First-principles data

[GGA-PBEsol] trigonal Pb2MgSe2Te in P-3m1, +2.4% uniaxial strain parallel to [0001]: lowest optical phonon at the zone centre (negative if imaginary) = 49.98 cm⁻¹
[LDA] monoclinic Ge4NF4Cl in Cm (remark: doubtful: it relaxed to a cell whose proportions differ from the given one's by over 8%): hole mass (harmonic mean over directions) = 0.924 m_e
[PET-OMat-S+D3(BJ) (machine-learned potential)] tetragonal HgZnTe2 in P-4m2: energy of formation = -0.22 eV/atom
[MACE-MPA-0 (machine-learned potential)] bcc Bi (remark: doubtful): energy relative to the C2/m structure = 104.7 meV/atom
[GGA-PBEsol] La2CoAlO6 in P4/mmm: density of states within about 0.2 eV of the Fermi level = 0.373 states/eV per atom, spin polarisation near the Fermi level = -73.53 %
[r²SCAN] TaSnSe2S2, 2D form (remark: doubtful: it includes the strain energy of another functional's geometry): energy of formation = -0.72 eV/atom
[LDA] Hg3SSeTe in Imm2: volume = 28.8 Å³/atom
[GGA-PBEsol] monoclinic GaNbSe4 in P2/m, biaxially strained by +0.8% in the (100) plane: density of states within about 0.2 eV of the Fermi level = 0.371 states/eV per atom
[HSE06@PBE] YNbO4 in P21: calculated smallest direct gap = 4.892 eV; vs experimental value: YNbO4 (monoclinic fergusonite, C2/c): band gap 4.56 eV (powder, 300 K, diffuse reflectance)
[optB88-vdW] Zr2P2ClBr, 2D form, in-plane εxx = εyy = -2% (remark: doubtful): work function = 4.15 eV
[GGA-PBE] MnPBr in Pca21, no spin (remark: doubtful): density of states within about 0.4 eV of the Fermi level = 1.244 states/eV per atom
[HSE06+D3(BJ)] Li4NaF5 in I4/mmm, +1.12% shear strain between [001] and [100]: calculated smallest direct gap = 10.24 eV
[GGA-PBEsol] orthorhombic WMoN2 in Pmc2_1, biaxially strained by -1.6% in the (010) plane (remark: doubtful): energy relative to the unstrained cell = 12.20 meV/atom
[PET-OMat-S (machine-learned potential)] rhombohedral ZrSn3S8 in R-3m: energy of formation = -0.63 eV/atom
[rev-vdW-DF2] monoclinic SnSi5Ge6 in Cm, +1% uniaxial strain parallel to [010]: hole mass (harmonic mean over directions) = 0.124 m_e
[rev-vdW-DF2] tetragonal ZrO2, biaxially strained by -1.5% in the (001) plane: energy relative to the unstrained cell = 9.169 meV/atom, mean in-plane stress, positive in tension = -8.658 GPa
[GGA-PBE] Lu in P63/mmc, -1.5% uniaxial strain along [0001]: volume = 28.8 Å³/atom; vs experimental value: unstrained Lu (P63/mmc): volume 29.50 Å³/atom (diffraction)
[GGA-PBEsol] tetragonal HfZrO4 in P-4m2, ε_biax = -3% in the (001) plane, all other strains zero: static permittivity = 29.2; vs experimental value: Hf0.5Zr0.5O2 (orthorhombic Pca2_1 (ferroelectric), Pca21): static permittivity 32 (film, 10 nm, 300 K, capacitance-electric field measurement)
[r²SCAN] cubic TiPtAl2 in Fm-3m, constrained to the TiNiAl2 lattice: elastic constant C12 = 163.8 GPa, elastic constant C44 = 121.3 GPa, largest spin moment on one atom = 1.426 μB, Poisson's ratio (Hill average) = 0.304, longitudinal speed of sound in a polycrystal = 6.094 km/s, transverse speed of sound in a polycrystal = 3.235 km/s
[PET-OMAD-S (machine-learned potential)] rhombohedral InBSb2 in R3m: elastic constant C44 = 25.35 GPa
[GGA-PBE] tetragonal Sr2TiTaSe6 in P4/mmm: energy of formation = -1.16 eV/atom
[rigid-ion Morse (force field)] cubic BaTiO3 in Pm-3m, biaxially strained by +3% in the (001) plane: volume = 13.2 Å³/atom; vs experimental value: unstrained BaTiO3 (Pm-3m): volume 13.14 Å³/atom (298 K, diffraction)
[rev-vdW-DF2] monoclinic Ge2BiSb3Te8 in Pm: volume = 31.5 Å³/atom
[LDA] orthorhombic BiVAs2Br2 in Pmm2: density of states within about 0.4 eV of the Fermi level = 0.484 states/eV per atom, largest spin moment on one atom = 2.330 μB